DFT results

## chalcopyrite CuInS2 (I-42d)
DFT-HSE06 results
E_form: -0.64 eV/atom
expt.: formation enthalpy = -222 kJ/mol (give or take 0.034, from 902 to 1,110 K, by Knudsen-cell mass spectrometry)